Simulation summary

CdZnSe2 (#160), biaxial ε_∥ = +2%, (0001) plane | RPBE | volume: 28.6 Å^3/atom
YAl3Ga2N6 (#156), biaxial ε_∥ = -1.2%, (0001) plane | revPBE | theoretical E_gap: 0.50 eV
TaNiGe (#129) | MACE-MPA-0 (machine-learned potential) | formation energy: -0.16 eV/atom
TiSeTe, 2D sheet | rVV10 | N(E) within ~0.2 eV of E_F: 0.462 states/eV per atom
In3GaS6 (R3), +0.75% uniaxial strain along [11-20] | DFT (PBE) | volume: 21.9 Å^3/atom
Mg3ZnF8 (#65) | DFT (PBE) | average electron effective mass: 0.53 m0
GdPdPb2 (#63) | PBE+U | magnetic moment: 0.00 μB/atom
Zn2SnSiO6 (#146), biaxial ε_∥ = -2.4%, (0001) plane | PW91 | theoretical minimum direct band gap: 2.899 eV
Pb2MgSe2Te (P-3m1), +1.6% uniaxial strain along [0001] | DFT (PBEsol) (remark: without LO-TO splitting) | maximum zone-center phonon frequency (no LO-TO splitting): 212 1/cm
MoWS2Se2 (P-6m2) | optB88-vdW | average electron effective mass: 0.65 m0
Ba2IrO4 (#139), +3% uniaxial deformation along [100] | DFT (PBE) | theoretical E_gap: 0.00 eV [observed: Ba2IrO4 (I4/mmm): band gap = 0.11 eV (film, 295 K, optical absorption edge)]
Ba2ZrPbO6 (#123) | DFT (r2SCAN) | volume: 15.3 Å^3/atom
IrAgCu (#156) | PET-OMat-S (machine-learned potential) | Voigt–Reuss–Hill shear modulus: 64.97 GPa | modulus of elasticity (Hill average): 173.4 GPa | c11: 321.5 GPa | c12: 137.4 GPa | c13: 101.3 GPa | c33: 262.7 GPa
Li2TaNbO6 (#148), biaxial ε_∥ = -4.5%, (0001) plane | DFT (PBEsol) | volume: 10.0 Å^3/atom
CoNiGeSi (P21/m) | PET-OMat-S (machine-learned potential) | volume: 12.8 Å^3/atom
MgZn2O3 (#164), at 3 gigapascals | DFT (PBE) (remark: without LO-TO splitting) | maximum zone-center phonon frequency (no LO-TO splitting): 554 1/cm
alpha-quartz SiO2 (P3221), -3% biaxial strain in the (0001) plane | revPBE | theoretical minimum direct band gap: 6.127 eV [observed: unstrained SiO2 (P42/mnm): optical gap = 8.75 eV (single crystal, 290 K, optical absorption threshold)]
Cd6S3SeTe2 (#156), biaxial ε_∥ = +3%, (11-20) plane | Stillinger-Weber (force field) | strain energy E_s: 15.65 meV atom⁻¹ | average in-plane stress (tensile positive): 2.881 GPa
wurtzite MgTe (#186), Cmc2₁ starting structure | DFT (LDA) | volume: 33.0 Å^3/atom [observed: volume = 32.42 Å³/atom (diffraction)]
MgSc2C2 (#187), biaxial ε_∥ = -1%, (0001) plane | DFT (PBE) | strain along the (0001) plane normal: 0.263 %
HfTi3O8 (#71) | DFT (PBE) (remark: doubtful: it includes the strain energy of another functional's geometry) | formation energy: -3.14 eV/atom
HfTi7N4 (#44), shear strain of +1.5% between the [010] and [001] directions | DFT (PBEsol) | N(E) within ~0.4 eV of E_F: 0.500 states/eV per atom | strain energy E_s: 0.400 meV atom⁻¹ | τ: 0.699 GPa
Sc2InN3 (#164), at 1.5 gigapascals | DFT (PBEsol) | directional harmonic mean hole mass ⟨1/m_h*⟩⁻¹: 0.406 m0
MnSnBi (Fmmm), -0.75% biaxial strain in the (010) plane | MACE-MPA-0 (machine-learned potential) | volume: 22.1 Å^3/atom
Al3Ta3N8 (#6), biaxial ε_∥ = -1.5%, (001) plane | HSE06@PBE | theoretical minimum direct band gap: 3.707 eV
AuCu3O2 (#166) | SevenNet-l3i5 (machine-learned potential) | Voigt–Reuss–Hill shear modulus: 2.84 GPa | modulus of elasticity (Hill average): 8.43 GPa | c11: 114.2 GPa | c12: 105.7 GPa | c13: 96.63 GPa | c33: 86.73 GPa
ZrTiSi2 (P2/m) | DFT (PBE) | N(E) within ~0.2 eV of E_F: 0.491 states/eV per atom | average v_F: 4.127 10⁵ m/s
RuCoPt2Si8 (#99), constrained to the RuCoNi2Si8 lattice | PW91 | N(E) within ~0.4 eV of E_F: 0.255 states/eV per atom
CeYCo6B4 (P6/mmm), +1.5% biaxial strain in the (0001) plane | DFT (PBEsol) (remark: doubtful) | strain energy E_s: 4.721 meV atom⁻¹
Sr2RuTiO6 (#123), at 8 gigapascals | DFT (PBE) | N(E) within ~0.2 eV of E_F: 0.331 states/eV per atom
AgCd2InSe4 (Cm) | DFT (PBE) | formation energy: -0.51 eV/atom
In3GaTeSe3 (#156), +1% uniaxial deformation along [11-20] | PBE+D3(BJ) | volume: 29.4 Å^3/atom